Simulation summary

tetragonal Pd2NbAl in P4/mmm; DFT (r2SCAN); average volume per atom: 15.1 Å3/atom
rhombohedral KCu3Te3 in R-3; DFT (r2SCAN); average volume per atom: 27.4 Å3/atom
perovskite CaMoO3; DFT (r2SCAN); average volume per atom: 11.8 Å3/atom; vs measured: volume 11.84 Å³/atom (diffraction)
tetragonal Ba8P5Br in I-4; r2SCAN+rVV10; average volume per atom: 33.4 Å3/atom
monoclinic Ta3SBr7 in Cm; r2SCAN+rVV10; average volume per atom: 25.0 Å3/atom
monoclinic Cu2Al2Se3S in C2; DFT (r2SCAN); average volume per atom: 20.7 Å3/atom
cubic GdRhTe in F-43m; DFT (r2SCAN); average volume per atom: 23.4 Å3/atom
monoclinic potassium triniobate (KNb3O8) in P21/c; hybrid DFT (HSE06); average volume per atom: 13.4 Å3/atom; vs measured: KNb3O8 (Cmcm): volume 14.91 Å³/atom (diffraction)
Ge2SiP3 in C2/m; r2SCAN+D4; average volume per atom: 21.3 Å3/atom
BaCaO2 in Pnma; DFT (r2SCAN); average volume per atom: 17.6 Å3/atom
monoclinic Ca2Si2As3P in C2; r2SCANh; average volume per atom: 23.5 Å3/atom
monoclinic Sc2GeTe4 in C2/m; DFT (r2SCAN); average volume per atom: 29.9 Å3/atom
cubic ScZr3N in Pm-3m; DFT (r2SCAN); average volume per atom: 19.1 Å3/atom
rhombohedral YU2Ni9 in R-3m; DFT (r2SCAN); average volume per atom: 13.8 Å3/atom
rhombohedral Mg3NiO4 in R-3m; DFT (r2SCAN); average volume per atom: 9.2 Å3/atom
rhombohedral Li4CaP2 in R-3m; DFT (r2SCAN); average volume per atom: 16.6 Å3/atom
olivine-type Mg2SiS4 in Pnma; DFT (r2SCAN); average volume per atom: 20.0 Å3/atom
Rh2Se3 in R-3m; r2SCAN+rVV10; average volume per atom: 18.7 Å3/atom
monoclinic Bi3InTa4O16 in P2; DFT (r2SCAN); average volume per atom: 13.5 Å3/atom
Sr6N3Cl2F in P-3m1; rev-vdW-DF2; average volume per atom: 21.4 Å3/atom
orthorhombic As2SO6 in P21212; r2SCAN+rVV10; average volume per atom: 13.9 Å3/atom; vs measured: volume 14.31 Å³/atom (diffraction)
monoclinic HgGa2Se3 in P21/m; DFT (r2SCAN); average volume per atom: 32.0 Å3/atom
monoclinic Lu2Mo4O15 in P21/c; hybrid DFT (HSE06); average volume per atom: 15.8 Å3/atom
rhombohedral CsNaGa2H8 in R-3; DFT (r2SCAN); average volume per atom: 16.7 Å3/atom
orthorhombic GaAl2N3 in Cmc21; r2SCAN+rVV10; average volume per atom: 10.7 Å3/atom
Cu6Mn9O20 in Cm; r2SCAN+U; average volume per atom: 10.5 Å3/atom
Mg2Ni3Zn in R-3m; DFT (r2SCAN); average volume per atom: 13.4 Å3/atom
trigonal Sc4Cr2O9 in P-3c1; r2SCAN+U; average volume per atom: 11.0 Å3/atom
Cu2SnSe2S in Cc; hybrid DFT (HSE06); average volume per atom: 22.5 Å3/atom
rhombohedral Ca2Rh3P in R-3m; DFT (r2SCAN); average volume per atom: 16.7 Å3/atom
monoclinic bismuth orthoborate (BiBO3) in P21/c; hybrid DFT (HSE06); average volume per atom: 13.4 Å3/atom; vs measured: volume 13.07 Å³/atom (diffraction)
orthorhombic TmCoGe2 in Cmcm; DFT (r2SCAN); average volume per atom: 17.0 Å3/atom